Benchmark for ZrC5H5Br3 (P-1)

Volume. In the lab it is 14.62 Å³/atom (150 K, diffraction). Calculations give 14.5 Å³/atom with r2SCAN+rVV10.